As measured, BP (F-43m) has a volume of 11.77 Å³/atom (diffraction). Within r2SCAN+rVV10, wurtzite BP (space group P63mc) is found to have a volume of 11.6 Å³/atom.